1. Sn2Ag3Pd3 (space group Pmm2, orthorhombic), biaxially strained by +2% in the (001) plane: PBE DOS within ~0.2 eV of EF 0.384 states/eV per atom, mean biaxial stress (tension positive) 2.170 GPa
2. 1T-niobium ditelluride (space group P-3m1, trigonal): PBE+D3(BJ) volume 25.1 A^3/atom [measured: NbTe2 (C2/m): volume = 26.20 Å³/atom (diffraction)]
3. WNa3N3 (space group Cc, monoclinic), biaxially strained by +0.5% in the (010) plane: PBEsol CBM effective mass 0.80 m₀
4. Mg6SiSnGe (space group Imm2, orthorhombic), biaxially strained by +2.4% in the (010) plane: PBE longest Ge bond length in the first coordination shell 2.851 angstrom, strain component in the direction normal to (010) -1.231 %
5. Cu3NiCo2 (space group P-3m1, trigonal), using the Pt2NiCu3 cell parameters: PBE DOS within ~0.2 eV of EF 1.002 states/eV per atom, spin polarization around the Fermi energy -67.53 %, max. atomic spin moment ms 1.807 μ_B
6. tantalum mononitride (TaN) (space group P63mc, hexagonal): r2SCAN+rVV10 volume 12.9 A^3/atom [measured: TaN (P6/mmm): volume = 11.31 Å³/atom (diffraction)]
7. CrNb2CN2 (space group Imm2): LDA (remark: doubtful: it includes the strain energy of another functional's geometry) heat of formation -0.92 eV per atom
8. Ga3P2As (space group P3m1), +4.5% shear strain between [11-20] and [0001]: PBE+D3(BJ) CBM effective mass 0.18 m₀
9. VTaS5 (space group I4mm, tetragonal), external pressure of 3 GPa: PET-OMAD-S (machine-learned potential) volume 28.9 A^3/atom
10. Cu2H2OS (space group Pm, monoclinic), biaxially strained by -0.8% in the (001) plane: PBE energy difference ΔE with respect to the unstrained lattice 0.308 meV/atom, mean biaxial stress (tension positive) -0.419 GPa
11. α-LiFeO2-type lithium indium oxide, biaxially strained by +1.5% in the (001) plane: PBEsol+D3(BJ) (remark: doubtful) hole eff. mass (directional harmonic avg.) 1.335 m₀
12. Al2TeSe, 2D slab: WC calculated band gap 1.62 eV
13. epsilon-dititanium nitride (space group P42/mnm, tetragonal), biaxially strained by -0.8% in the (001) plane: PBE volume 12.3 A^3/atom [measured: unstrained Ti2N (P42/mnm): volume = 12.37 Å³/atom (diffraction)]
14. AgAuCu2In8 (space group P422): PBEsol heat of formation -0.07 eV per atom
15. Al4ScBN6 (space group P3m1, trigonal), external pressure of 4.5 GPa: PBEsol volume 10.1 A^3/atom
16. rock salt tin antimonide (space group Fm-3m, cubic), biaxially strained by +0.8% in the (001) plane: PBEsol volume 28.6 A^3/atom [measured: unstrained SnSb (Fm-3m): volume = 28.79 Å³/atom (diffraction)]
17. Nb6AsP5 (space group C2, monoclinic): PBE volume 16.2 A^3/atom
18. Co2CsF5 (space group Imma, orthorhombic): PBE+U heat of formation -2.46 eV per atom
19. B20 CoGe (space group P213): PBEsol volume 12.0 A^3/atom
20. hexagonal lanthana (space group P-3m1, trigonal), -1% [0001] uniaxial strain: r2SCAN calculated band gap 4.24 eV [measured: unstrained La2O3 (P-3m1): band gap = 6.0 eV]
21. ZrTiPb2O6 (space group P4/mmm, tetragonal): PBE heat of formation -2.37 eV per atom
22. FeCa2O2Cl2 (space group I4/mmm, tetragonal): PBEsol volume 15.7 A^3/atom
23. RhMn4Li7O12 (space group C2, monoclinic): HSE06 net magnetization 0.58 Bohr magnetons per atom
24. RuTiBa2O6 (space group P4/mmm, tetragonal), -1.5% (001) biaxial strain, out-of-plane dimension fixed: WC (remark: doubtful) max. atomic spin moment ms 0.001 μ_B